crystal	space group	system	functional	remark	result	observed
L12 PaIr<sub>3</sub>	-	under biaxial strain of +1.2% in the (001) plane	PBEsol	-	density of states within about 0.2 eV of the Fermi level 0.478 states/eV per atom; mean Fermi velocity 6.217 10⁵ m/s; energy relative to the unstrained cell 6.720 meV/atom; mean in-plane stress, positive in tension 5.333 GPa	-
ordered Ga<sub>0.5</sub>In<sub>0.5</sub>N	R-3m, No. 166	under biaxial strain of -3.6% in the (0001) plane	HSE06@PBE	-	calculated smallest direct gap 2.036 eV	Ga0.5In0.5N (alloy, wurtzite, P63mc): band gap = 1.75 eV (film, 295 K, optical absorption)
RhPt	R-3m, No. 166	-	LDA (VWN)	-	calculated band gap 0.0 eV	-
LuSc<sub>2</sub>AlN<sub>4</sub>	I-4m2, No. 119	-	revTPSS	doubtful: the gap is so narrow that the bands may be inverted	mean electron mass 0.17 m_e	-
Sn3S2Se	Immm	-	optB88-vdW	-	volume 27 Å³/atom	-
PtCoSe2	R-3m	-	PET-OMAD-S (machine-learned potential)	-	elastic constant C44 28.23 GPa; Poisson's ratio (Hill average) 0.405	-
Fe<sub>2</sub>CoPd<sub>2</sub>Ni	Amm2, No. 38	-1.5% uniaxial strain parallel to [010]	PBE	-	net moment 1.5 μB/atom	-
Fe<sub>3</sub>Co<sub>8</sub>Pd	P2/m, No. 10	under biaxial strain of +1% in the (010) plane	PBEsol	-	volume 11 Å³/atom	-
CrSSe	-	sheet	PBEsol	-	net moment 0.7 μB/atom	-
MnRhNiSn	F-43m	+2% biaxial strain in the (111) plane	PET-OMat-S (machine-learned potential)	-	energy relative to the unstrained cell 10.15 meV/atom; mean in-plane stress, positive in tension 5.374 GPa	-
GeSnO2	P4/nmm	at 2 GPa	rev-vdW-DF2	-	volume 15 Å³/atom	-
HfNb<sub>3</sub>O<sub>8</sub>	Immm, No. 71	under biaxial strain of -0.8% in the (001) plane	r²SCAN	-	volume 12 Å³/atom	-
Sr2ZrTiO6	Fm-3m	-	MACE-MPA-0 (machine-learned potential)	-	lowest optical phonon at the zone centre (negative if imaginary) -140.8 cm⁻¹	-
ZrSiGe<sub>2</sub>	R3m, No. 160	-	PBE	-	energy of formation 0.3 eV/atom	-
PtNiGeSi	P21	+3% biaxial strain in the (100) plane	PBE	-	density of states at the Fermi level 0.458 states/eV per atom	-
CdZnS2	P-4m2	-	PW91	-	calculated band gap 1.3 eV	-